According to hybrid DFT (HSE06), monoclinic ordered CdS0.2Se0.4Te0.4 in Cm has a calculated lowest direct bandgap of 1.308 eV. At the DFT (LDA) level, the (100) orthorhombic InTaO4 surface in Cmmm (16.9 Å thick film) shows a calculated lowest direct bandgap of 0.798 eV. At the rVV10 level, a sheet of W4MoS7Se3 in Cm (2 layers) shows a calculated lowest direct bandgap of 1.416 eV. At the hybrid DFT (HSE06) level, the (0001) surface of trigonal Na3InCl6 in P-31c (18.5 Å film) shows a calculated lowest direct bandgap of 5.158 eV. At the optPBE-vdW level, the (100) tetragonal Ag2AlBO4 surface in I-4 (7.2 Å thick film) shows a calculated lowest direct bandgap of 1.488 eV. At the DFT (r2SCAN) level, the (110) orthorhombic InGa2Sb3 surface in Cmc21 (8.6 Å thick film) shows a calculated lowest direct bandgap of 1.431 eV. At the DFT-PBEsol level, tetragonal Ba2YTaO6 shows a calculated lowest direct bandgap of 3.640 eV. As measured, Ba2YTaO6 (Fm-3m) has a band gap of 4.6 eV (powder, diffuse reflectance). According to DFT (LDA), a sheet of PdSeS in P3m1 (1 layer) has a calculated lowest direct bandgap of 1.214 eV. In experiments on bulk PdSeS (alloy, Pbca), the band gap is 0.65 eV. According to hybrid DFT (HSE06), AuCoO2 in R-3m has a calculated lowest direct bandgap of 2.428 eV. At the hybrid DFT (HSE06) level, the (001) surface of KMnO4 in Pnma (7.4 Å film) shows a calculated lowest direct bandgap of 3.630 eV. At the HISS level, the (100) tetragonal ordered HgSn0.5Si0.5As2 surface in I-4 (9.0 Å thick film) shows a calculated lowest direct bandgap of 1.276 eV. At the HSEsol+SOC level, orthorhombic Ba2SrS3 in Immm shows a calculated lowest direct bandgap of 3.194 eV and a m_h* (harmonic average over directions) of 0.556 m_e. At the hybrid DFT (HSE06) level, the (001) tetragonal Tl2ZnF4 surface in I4/mmm (20.7 Å thick film) shows a calculated lowest direct bandgap of 5.005 eV. At the HISS+SOC level, the (11-20) trigonal Ba3Se2Po surface in P-3m1 (9.5 Å thick film) shows a calculated lowest direct bandgap of 2.120 eV. At the HISS level, the (010) orthorhombic Li2TlCl3 surface in Immm (5.1 Å thick film) shows a calculated lowest direct bandgap of 5.965 eV. According to hybrid DFT (HSE06), the (11-20) trigonal Ga3BN3P surface in P3m1 (4.8 Å thick film) has a calculated lowest direct bandgap of 2.096 eV.